How well do first-principles methods describe CuC10N2H8Cl4 (P-1)?

Volume
- experiment: 13.16 Å³/atom (150 K, diffraction)
- calculated, r2SCAN+rVV10: 12.33 Å³/atom